Task: estimate the DFT-HSE06 result for AlAsInSb (P3m1, #156).
Answer: calculated band gap 0.65 eV

Task: estimate the DFT-HSE06 result for the Ag₂Al(0 1 0) surface (Cm, #8) (film thickness 4.4 Å).
Answer: calculated band gap 0.00 eV

Task: estimate the DFT-HSE06 result for the HfNiSi₂Ta(0 1 0) surface (C2/m, #12) (film thickness 3.8 Å).
Answer: calculated band gap 0.00 eV

Task: estimate the DFT (LDA) result for the Be₂Se₃Zn(0 1 0) surface (Cc, #9) (film thickness 16.9 Å).
Answer: calculated band gap 2.57 eV

Task: estimate the HLE17 result for a (010)-oriented slab of CaCu₂Mg₂ (thickness: approx. 9 Å, indexing: ordered cell, substitution: Hg for outermost Mg).
Answer: calculated band gap 0.00 eV

Q: What does DFT-PBEsol give for CdCu₃GaMg (P6₃mc, #186)?
A: The calculated band gap is 0.00 eV.

Task: estimate the HSEsol result for GeSbV (P4/nmm, #129).
Answer: calculated band gap 0.00 eV

Task: estimate the DFT (LDA) result for AlIn₂N₃ (I4̄m2, #119).
Answer: calculated band gap 0.54 eV

Q: What does vdW-DF-cx give for Ba₆GaGeIn₄Mg₆ (P6̄2m, #189)?
A: The calculated band gap is 0.00 eV.

Q: What does DFT-PBEsol give for the (11-20) surface of AcTlSe2 (R-3m) (13.5 Å film)?
A: The calculated band gap is 1.58 eV.

Task: estimate the r2SCAN+SOC result for the AsLa₂Pd₂Si(112̄0) surface (P6̄m2, #187) (film thickness 6.4 Å).
Answer: calculated band gap 0.00 eV

Task: estimate the DFT-r2SCAN result for a (112̄0)-oriented slab of CaGa₂LaPd₄ (approximately 9 Å thick).
Answer: calculated band gap 0.00 eV

Q: What does HISS give for the (010) surface of Pb5HgTe6 (C2/m) (20.3 Å film)?
A: The calculated band gap is 0.61 eV.

Q: What does DFT-PBEsol give for GeSn₄Te₅ (I4, #79)?
A: The calculated band gap is 0.25 eV.

Q: What does HISS+SOC give for a (010)-oriented slab of InPd₄Sb₃ (thickness: approx. 11 Å, indexing: ordered cell, substitution: Bi for outermost Sb)?
A: The calculated band gap is 0.00 eV.

Task: estimate the HSE06@PBE result for a two-dimensional crystal of stibnite (diantimony trisulfide) (1 layer thick).
Answer: calculated band gap 1.96 eV
Experimentally, bulk Sb2S3 (orthorhombic stibnite, Pnma) has a band gap of 1.7 eV (single crystal, optical absorption).

Q: What does DFT-HSE06 give for a (001) film of Ta2Pt4Ni3 (about 8 Å thick (on the ordered crystal's own axes))?
A: The calculated band gap is 0.00 eV.

Task: estimate the DFT-PBEsol result for C₂Hf₂N₃Zr₃ (I4/mmm, #139).
Answer: calculated band gap 0.00 eV

Q: What does HSE12 give for BGaTa₄ (P4/mcc, #124)?
A: The calculated band gap is 0.00 eV.

Q: What does DFT-HSE06 give for CrRh₃ (P6̄m2, #187)?
A: The calculated band gap is 0.00 eV.

Task: estimate the DFT-r2SCAN result for the CoNi₂(0001) surface (P3̄m1, #164) (film thickness 18.0 Å).
Answer: calculated band gap 0.00 eV

Q: What does DFT-PBEsol give for AgMgPdY (F4̄3m, #216)?
A: The calculated band gap is 0.00 eV.

Task: estimate the DFT-HSE06 result for the Ga₃TaV₄(0 1 0) surface (Immm, #71) (film thickness 10.3 Å).
Answer: calculated band gap 0.00 eV

Task: estimate the mTASK result for Cd₂MgS₂Se (Imm2, #44).
Answer: calculated band gap 3.35 eV